DFT results

Ag4TiS4 in I-42m was studied in DFT-PBEsol, where its V/N equals 21 Å³/atom.
orthorhombic GeS in Pnma was studied in rVV10, where its G_VRH equals 19.13 GPa, its isotropic Young's modulus in the Voigt–Reuss–Hill (VRH) scheme equals 47.53 GPa and its Poisson's ratio νH in the Hill approximation equals 0.242.
In the lab, WSeS (alloy, P63/mmc) shows an optical gap of 1.77 eV (1 layer, micro-photoluminescence peak). Within GFN1-xTB (tight binding), WSeS (tungsten sulfoselenide) in P-6m2 (-2.4% biaxial strain parallel to (0001)) is found to have a calculated smallest direct gap of 2.007 eV.
Within DFT-r2SCAN, PtPdSi in P-43m (remark: doubtful: it includes the strain energy of another functional's geometry) is found to have a ΔHf of -0.7 eV atom⁻¹.
Within DFT-PBE, a sheet of NbWTe4 (under an in-plane biaxial strain of -1.5%) (remark: without LO-TO splitting) is found to have a highest Γ-point phonon frequency of 266 cm^-1.
Within DFT-PBEsol, Pb2HfNbO6 in P4/mmm (+1.5% biaxial strain parallel to (001)) (remark: doubtful) is found to have an energy relative to the unstrained structure of 6.605 meV atom⁻¹.
Within DFT-PBE, Ga4P3As in Cm (+3% uniaxial strain along [010]) is found to have a longest P bond length in the first coordination shell of 2.430 angstrom and an average transverse strain of -0.640 %.
Within mBJ, Sr3Zr2PbO9 in P4/mmm is found to have a directionally averaged hole effective mass (harmonic mean) of 0.626 mₑ.